How well do first-principles methods describe CsCl-type GdAg (Pm-3m)?

Lattice constant a. Calculations give 3.65 Å with r²SCAN. Measurements give 3.653 Å (diffraction).

Volume. Calculations give 24.48 Å³/atom with r²SCAN, 23.85 Å³/atom with r2SCAN+rVV10, 25.04 Å³/atom with PET-OMat-S (machine-learned potential), 23.53 Å³/atom with PBEsol+U and 25.05 Å³/atom with GGA-PBE. Measurements give 24.51 Å³/atom (diffraction).